Computed values

| Crystal | Symmetry | Theory | Magnetic moment [μB/atom] | measured |
|---|---|---|---|---|
| ZnMnCr4Se8 | F-43m | DFT-r2SCAN | 1.21 | - |
| Fe2MnSi | Fm-3m | DFT-r2SCAN | 0.00 | saturation moment per atom 0.4625 μB (2 K, spontaneous magnetization) |
| Mn2FeB2 | P4/mbm | DFT-r2SCAN | 1.31 | - |
| CaNi2Fe(PO4)3 | Imma | r2SCAN+U | 0.00 | - |
| Cs2MnV2O6Cl2 | Cmm2 | r2SCAN+U | 0.00 | - |
| La13Gd3O24 | C2 | DFT-r2SCAN | 0.17 | - |
| Heusler Co2MnGa | Fm-3m | DFT-r2SCAN | 1.10 | saturation moment per atom 1.012 μB (L21 full Heusler (Cu2MnAl type), magnetometry) |
| CeRuAsO | P4/nmm | DFT-r2SCAN | 0.21 | - |